Within PBE+D3(BJ), As2Pd (I4/mmm) is found to have an atomic volume of 17.0 Å³/atom. As measured, As2Pd (Pa-3) has a volume of 17.87 Å³/atom (diffraction). Within GFN1-xTB (tight binding), rutile TiO2 (P42/mnm) (-1.6% uniaxial strain along [001]) is found to have an atomic volume of 9.2 Å³/atom. In experiments on unstrained TiO2 (P42/mnm), the volume is 10.39 Å³/atom (diffraction).